alpha-BiBr: theory against experiment

### Volume
| source | value | notes |
|---|---|---|
| r²SCAN+D4 | 35.42 Å³/atom | calculated |
| r²SCAN+rVV10 | 34.65 Å³/atom | calculated |
| experiment | 33.90 Å³/atom | diffraction |

### Band gap
| source | value | notes |
|---|---|---|
| r²SCAN+rVV10 | 0.74 eV | calculated |
| HSE06 | 1.01 eV | calculated |
| r²SCAN+D4 | 0.82 eV | calculated |
| experiment | 0.22 eV | infrared absorption at room temperature |
| experiment | 0.26 eV | 4.2 K, scanning tunnelling spectroscopy away from step edges |